PET-OMat-S (machine-learned potential) run on InGaAl2Se5S (space group Pm) finished: compression modulus = 23 GPa
r2SCAN run on FeB-type HfSi (100) (space group Pnma), 10.3-Å-thick slab finished: density of states within about 0.2 eV of the Fermi energy = 0.435 states/eV per atom
r²SCAN+D3(BJ) run on demicheleite-(Cl) (BiSCl) (space group Pnma) finished: lattice parameter along the a axis = 7.808 Å, unit cell dimension b = 3.988 Å, lattice constant c = 9.923 Å; vs lab value: a = 7.75, b = 3.994, c = 9.976 Å (powder X-ray diffraction, on the paper's own axes)
r2SCAN run on PdPt3S4 (space group Fmmm) finished: hole conductivity effective mass (directional harmonic mean) = 0.484 m_0, modulus of rigidity (Hill average) = 31.89 GPa, Hill-averaged Young's modulus = 88.68 GPa, energy relative to the composition-weighted average of PtS and PdS in their P42/mmc forms = -0.964 meV per atom, νH = 0.391, longitudinal wave velocity of the polycrystalline aggregate = 4.420 km/s
HSE06@PBE run on ordered In0.25Ga0.25Al0.5N (11-20) (space group P3m1), 6.5-Å-thick slab finished: electron affinity = 3.89 eV
GFN1-xTB (tight binding) run on TaW3S7Se (space group P3m1) finished: density of states within about 0.4 eV of the Fermi energy = 0.262 states/eV per atom
PBE run on Na2PtAs2 (space group Cmcm) finished: volumetric mass density = 5.660 g/cm3, average nearest-neighbor distance ⟨dNN⟩ = 2.751 Å, lattice parameter along the a axis = 5.944 Å, unit cell dimension b = 13.80 Å, lattice constant c = 5.593 Å, mean nearest-neighbour (NN) distance of platinum for a coordination number of 4 = 2.540 Å
vdW-DF-cx run on ordered Sc0.5Al0.5N (11-20) (space group R3m), 9.7-Å-thick slab (remark: doubtful: it includes the strain energy of another functional's geometry) finished: surface energy per unit area = 1.78 J m⁻²
PBE run on ordered In0.75Ga0.25P (space group Amm2), Sn incorporated on the In sublattice (site 2 of 2), site fraction 1/12 (remark: doubtful: it includes the strain energy of another functional's geometry) finished: energy of substitution = 0.96 eV
AM05 run on RuCuAl4 (space group P4/nmm) finished: density of states within about 0.4 eV of the Fermi energy = 0.435 states/eV per atom
PBEsol run on zinc-blende FeN (110) (space group F-43m), 5.9-Å-thick slab (remark: doubtful) finished: ionisation energy = 5.21 eV
r2SCAN run on covellite CuS (space group P63/mmc), neutral missing S atom (4-fold site), supercell size: 36 atoms finished: average outward movement of the atoms coordinating the defect site = -0.481 Å, greatest distance moved by any host atom = 1.015 Å
PBEsol run on rutile HfO2 (001), 11.2-Å-thick slab finished: electron affinity = 1.97 eV; vs lab value: HfO2 (phase not stated): electron affinity = 2.7 eV
PBE run on BaCdSbF (100) (space group P4/nmm), 4.6-Å-thick slab finished: surface energy per unit area = 0.43 J m⁻²
WC run on NiSi3P4 (space group I-42m), neutral missing Si atom (site 1 of 2), 32-atom cell, chemical potentials of the pure elements (remark: doubtful: it includes the strain energy of another functional's geometry) finished: formation enthalpy = 2.17 eV
r2SCAN run on TiVC2 (space group R-3m), (10-10) surface, 4.3 Å film finished: work function φ = 4.31 eV
HSE06 run on ordered InSb0.25As0.75 (space group P-43m) (remark: doubtful: it includes the strain energy of another functional's geometry) finished: energy relative to the composition-weighted average of InSb and InAs in their F-43m forms = 20.84 meV per atom
r2SCAN run on ferroelectric orthorhombic ZrO2 (010), 15.3-Å-thick slab finished: electron affinity = 3.43 eV; vs lab value: ZrO2 (phase not stated): electron affinity = 2.4 eV
PBE+rVV10L run on PbSO3 (010) (space group P21/m), 10.8-Å-thick slab (remark: doubtful: it includes the strain energy of another functional's geometry) finished: surface energy per unit area = 0.46 J m⁻²
B3LYP run on ordered Zr0.5Ti0.5O2 (space group Pmc21), P incorporated on the O sublattice (next to 2 Zr), 6.25% P doping (remark: doubtful) finished: calculated maximum bandgap in the neighbourhood of the Fermi energy = 2.249 eV; vs lab value: undoped Zr0.5Ti0.5O2 (alloy, Pbcn): band gap = 3.65 eV (diffuse reflectance at room temperature)
PBE run on ordered Ga0.6Al0.4As (space group Imm2) finished: calculated VBM–CBM gap = 0.76 eV; vs lab value: Ga0.6Al0.4As (alloy, F-43m): band gap = 1.92 eV (film, 296 K, band-edge photoluminescence peak energy, composition by AES)
PBEsol run on PbGe4C5 (space group R3m) finished: atomic volume = 13.0 Å³/atom
PBE run on rh-In2O3 (0001), 4.9-Å-thick slab finished: ionisation energy = 5.59 eV; vs lab value: In2O3 (Ia-3): ionisation energy = 8.15 eV
PBEsol run on Na2Cd3Se2S2 (space group Cmm2) finished: hole conductivity effective mass (directional harmonic mean) = 0.360 m_0, energy relative to the composition-weighted average of Na2Cd3S4 and Na2Cd3Se4 in their P-43m forms = 0.095 meV per atom
r2SCAN run on GeSiO4 (space group Cmmm), (100) surface, 15.3 Å film finished: electron affinity = 4.67 eV
PBEsol run on FeCoPtNi (110) (space group Pmm2), 6.3-Å-thick slab finished: net magnetization = 1.44 μB/atom
WC run on Ge (0001) (space group P63/mmc), 7.4-Å-thick slab (remark: doubtful: it includes the strain energy of another functional's geometry) finished: surface energy per unit area = 0.53 J m⁻²; vs lab value: Ge (Fd-3m): surface energy = 1.06 J/m² ({111} implied)
optB88-vdW run on D022 NbAl3 (space group I4/mmm) (remark: doubtful: it includes the strain energy of another functional's geometry) finished: enthalpy of formation = -0.43 eV per atom
PBE run on Nb5Te4 (001) (space group I4/m), 3.6-Å-thick slab finished: density of states within about 0.2 eV of the Fermi energy = 0.705 states/eV per atom
PBE run on Pd2GeSi (space group Pmn21), (100) surface, 6.9 Å film finished: density of states within about 0.2 eV of the Fermi energy = 0.371 states/eV per atom
PBEsol run on Co3Sn2S2 (space group R-3m), Sb incorporated on the Sn sublattice (8-fold site), 12.5% Sb doping finished: total spin moment per cell = 4.989 μ_B, largest single-site spin moment (m_max) = 0.429 μ_B
PBE run on ordered YSc0.5In0.5N2 (space group R3m), neutral missing Y atom (site 1 of 2), supercell size: 32 atoms finished: average outward movement of the atoms coordinating the defect site = 0.149 Å, greatest distance moved by any host atom = 0.173 Å